According to r2SCANh, YTe3 (Cmcm) has a lattice constant a of 4.312 Å, a lattice constant b of 26.203 Å and a lattice constant c of 4.335 Å.
According to DFT-LDA, rutile MnF2 (#136) has a volume of 12.2 Å³/atom. Experimentally, it has a volume of 13.10 Å³/atom (diffraction).